First-principles data

[r2SCAN with independent particles and G0W0's gap] BaSrPI (space group No. 166), gap: G0W0, wavelength: 450, thickness: 500: difference in optical absorption threshold between polarizations = 0.11 eV, linear absorption coefficient at a wavelength of 450 nm = 7.60 per μm, photovoltaic efficiency limit for an absorber thickness of 500 nm = 12.5 %, electronic contribution to the relative permittivity at the independent-particle level = 4.98
[r2SCAN] Li₂Mg(CO₃)₂ (space group No. 2): volume = 9.3 Å³ per atom
[r2SCAN] Li6Cd3As4 (space group R3m): energy relative to the most stable decomposition products = 20 meV per atom
[HSE06] NaFe₄S₄ (sodium iron sulfide) (space group No. 8): calculated band gap E_g = 1.16 eV
[HSE06] Ra₃Ba₂Zr₃O₁₁ (radium barium zirconium oxide) (space group No. 123): calculated smallest direct gap = 4.72 eV
[r2SCAN] perovskite-type NdRh₃B (remark: 4f moments left out; the magnetic order is undecided): magnetic moment = 0.13 μB/atom; vs expt.: saturation moment per atom = 0.46 μB (polycrystal, magnetization at 2 K in 120 kOe)
[r2SCAN] AgBaTeF (space group No. 129): magnetic moment = 0.00 μB/atom
[r2SCAN] Na₂Gd₂HgO₅ (sodium gadolinium mercury oxide) (space group No. 11): K_0 = 62 GPa
[PBE] Cr₄Pt₃Ge (chromium platinum germanide) (space group No. 123): largest atom-resolved magnetic moment = 2.77 Bohr magnetons, magnetisation μ_0M = 0.00 T, Fermi-level spin polarization magnitude = 0.0 %, E(lowest non-FM order) − E(FM) = -424 meV per magnetic atom
[r2SCAN+rVV10] MgBeTe₂ (magnesium beryllium telluride) (space group No. 33): theoretical density = 4.36 g/cc, energy relative to the most stable decomposition products = 37 meV per atom, cohesion energy = 3.39 eV atom⁻¹
[r2SCAN] Ca₂Pd₃Sb₄ (calcium palladium antimonide) (space group No. 139): volume = 23.5 Å³ per atom
[r2SCAN] BaPbSiO₃(SeO₃) (space group No. 8): enthalpy of formation = -2.16 eV atom⁻¹